Computed values

DFT (PBEsol) run on Mo1 Pt2 (space group No. 227) finished: volume = 16 Å³ per atom [lab value: Mo1 Pt2 (Immm): volume 14.77 Å³/atom (diffraction)]
DFT (LDA) run on Ge1 Pd2 S8 Si1 (space group No. 2) finished: volume = 18 Å³ per atom
DFT (PBEsol) run on Co1 Ni1 Pt4 (space group No. 123), uniaxial strain ε = +2.25% along [100] finished: volume = 14 Å³ per atom
AM05 run on Pd1 Si3 Sr1 (space group No. 107) finished: volume = 18 Å³ per atom